First-principles data

With HSE06@PBE, we obtain for rhombohedral BF2O3RbZn2 in #155 a theoretical band gap of 5.49 eV.
With MACE-MPA-0 (machine-learned potential), we obtain for tetragonal CsO2 in I4/mmm a volume of 24.4 Å³ per atom. In the lab, CsO2 (I4/mmm) shows a volume of 24.55 Å³/atom (diffraction).
Calculations on rhombohedral CdMgS2 in #166 with HSE06@PBE yield a theoretical smallest direct gap of 2.514 eV.
With DFT (PBE), we obtain for trigonal MoN4NbTi2 in #156 (uniaxial strain ε = -0.5% along [1-100]) a density of states within about 0.2 eV of the Fermi level of 0.642 states/eV per atom, an energy relative to the unstrained cell of 0.306 meV/atom and a uniaxial stress, positive in tension of -1.853 GPa.
With DFT (r2SCAN), we obtain for trigonal As2Hf2S in #164 a formation energy of -0.94 eV per atom.
Calculations on LaYHf2O7 in Imma (+0.5% biaxial strain in the (100) plane) with SevenNet-l3i5 (machine-learned potential) yield a volume of 13.9 Å³ per atom.
Calculations on KCr3O8 in C2/m (+1% uniaxial strain along [001]) with DFT-LDA yield a magnetic moment of 0.25 μB per atom.
Calculations on rhombohedral AgAu4In in #146 (under biaxial strain of +1% in the (0001) plane) with DFT (PBEsol) yield a density of states within about 0.2 eV of the Fermi level of 0.314 states/eV per atom and a mean in-plane stress, positive in tension of 1.818 GPa.
Calculations on body-centered cubic Au with DFT (PBE) yield a density of states within about 0.2 eV of the Fermi level of 0.292 states/eV per atom and a mean Fermi velocity of 13.73 10⁵ m/s.
Calculations on trigonal Al4S2SeTe in #156 with PBE+D3(BJ) yield a lattice constant a of 3.724 Å, a lattice constant c of 16.14 Å, a density of 3.242 g/cm³, a mean distance to the nearest neighbour of 2.439 Å, a shortest distance from S to its first shell of neighbours of 2.365 Å and a longest distance from S to its first shell of neighbours of 2.366 Å.
With SevenNet-l3i5 (machine-learned potential), we obtain for orthorhombic O6Pb2TiZr in #25 (under biaxial strain of +3.6% in the (001) plane) a volume of 14.7 Å³ per atom.
With PET-OMAD-S (machine-learned potential), we obtain for hexagonal PdSn in #194 (remark: without LO-TO splitting) a highest zone-center phonon of 218 cm⁻¹.
Calculations on orthorhombic CoFeNiTi in #25 with DFT (r2SCAN) (remark: doubtful) yield a density of states within about 0.2 eV of the Fermi level of 0.797 states/eV per atom, a mean Fermi velocity of 2.714 10⁵ m/s, a spin polarisation near the Fermi level of -63.96 % and a largest spin moment on one atom of 2.830 μB.
With MACE-MPA-0 (machine-learned potential), we obtain for tetragonal CPZr2 in #123 a volume of 15.9 Å³ per atom.
Calculations on rhodochrosite (CMnO3) with DFT (PBE) (remark: not the ground state) yield a largest spin moment on one atom of 4.584 μB. In experiments on it, the ordered moment is 5 μB (calcite, for Mn).
With DFT (PBE), we obtain for orthorhombic B4Fe (under biaxial strain of -1.5% in the (010) plane) a density of states within about 0.2 eV of the Fermi level of 0.304 states/eV per atom.
Calculations on cubic CuI2P2Ru2 in #216 (uniaxial strain ε = +1% along [111]) with DFT (PBE) yield a volume of 21.5 Å³ per atom.
Calculations on schiavinatoite (BNbO4) (sheared by +1.5% between the [110] and [001] axes) with DFT (PBE) yield a theoretical smallest direct gap of 2.646 eV.
With DFT (PBEsol), we obtain for rhombohedral AlGaP2 in #160 (remark: without LO-TO splitting) a highest zone-center phonon of 437 cm⁻¹.
Calculations on tetragonal Cd2S3Zn in #119 (uniaxial strain ε = +3% along [100]) with DFT-LDA yield a hole mass (harmonic mean over directions) of 0.321 m_e, an energy relative to the unstrained cell of 3.891 meV/atom and a uniaxial stress, positive in tension of 1.882 GPa.
With SevenNet-l3i5 (machine-learned potential), we obtain for monoclinic Ge8S3Se2Te3 in #12 (under an applied pressure of 6 GPa) a volume of 21.0 Å³ per atom.
Calculations on W6Mo in Fmmm with PET-OMat-S (machine-learned potential) (remark: without LO-TO splitting) yield a highest zone-center phonon of 232 cm⁻¹.
Calculations on orthorhombic O3SnSr in #74 with DFT (PBE) yield a formation energy of -2.22 eV per atom.
With MACE-MPA-0 (machine-learned potential), we obtain for trigonal C3HfSi2 in #156 a volume of 12.4 Å³ per atom.
Calculations on orthorhombic Mo3Se4Te4W in #44 (under biaxial strain of +2.25% in the (010) plane) with rVV10 yield a longest distance from W to its first shell of neighbours of 2.784 Å and a strain normal to the (010) plane of -1.245 %.
With DFT (PBE), we obtain for hexagonal PtSbSr in #187 a formation energy of -0.95 eV per atom.
With DFT (r2SCAN), we obtain for hexagonal Bi2K3Li3 in #187 a volume of 34.3 Å³ per atom.
Calculations on WMoS4 in P-6m2 (+1% biaxial strain in the (0001) plane) with rev-vdW-DF2 yield a volume of 18.4 Å³ per atom.
Calculations on 3R-Se2W in #160 with GFN1-xTB (tight binding) yield an elastic constant C33 of 67.81 GPa and an elastic constant C44 of 17.91 GPa.
Calculations on rock-salt BaS in #225 (uniaxial strain ε = +2% along [110]) with DFT (r2SCAN) yield a theoretical band gap of 2.50 eV. When unstrained BaS (rock salt, Fm-3m) is measured, the band gap is 3.8 eV (indirect).
Calculations on W3MoS8 in P-6m2 (+4.5% biaxial strain in the (0001) plane) with PBE+D3(BJ) yield an energy relative to the unstrained cell of 58.77 meV/atom and a mean in-plane stress, positive in tension of 11.41 GPa.
Calculations on cubic LaMgMoNaO6 in #216 with PET-OMat-S+D3(BJ) (machine-learned potential) yield a volume of 11.9 Å³ per atom.